Simulation summary

When the (100) surface of FrTl2Cl3 (I4/mmm) (4.7 Å film) is calculated with PBEsol, the ionization potential is 5.41 eV.

When magnesium on the tantalum site in monoclinic Ta1 Te4 (C2/c) (1 in 6) is calculated with PBEsol (remark: doubtful), the substitution energy is 0.52 eV.

We ran rMS-RPBEl on triclinic Cl1 Re6 S23 Ta6 (P1) and found that its density of states within about 0.4 eV of the Fermi level is 0.260 states/eV per atom.

We ran PBEsol on a (10$\bar{1}$0) slab of Ag2 Ca1 In1 (about 8 Å thick (on the ordered crystal's own axes), with Cu for the outermost Ag) and found that its work function is 3.24 eV.

Experiment gives MoCo3 (P63/mmc) a = 5.125, c = 4.112 Å (diffraction). When D019 MoCo3 (P63/mmc) is calculated with PBEsol, the lattice constant a is 5.035 Å, the lattice constant c is 4.027 Å, the density is 10.24 g/cm³, the mean distance to the nearest neighbour is 2.459 Å and the shortest distance between two atoms is 2.443 Å.

We ran HSE12s on tetragonal Ga1 Hf1 Sc2(1 1 0) (P4/mmm) (9.0 Å film) and found that its density of states within about 0.2 eV of the Fermi level is 0.878 states/eV per atom.

When a neutral Ga vacancy (site 2 of 3) in Y2RuIr3Ga4 (P-4m2) (30-atom cell) is calculated with PBEsol, the density of states within about 0.4 eV of the Fermi level is 0.614 states/eV per atom.

We ran r2SCAN on the (11-20) surface of SrFeO6I (P312) (10.4 Å film) (remark: not the ground state; doubtful: two programs disagree under PBEsol) and found that its largest spin moment on one atom is 3.033 μB.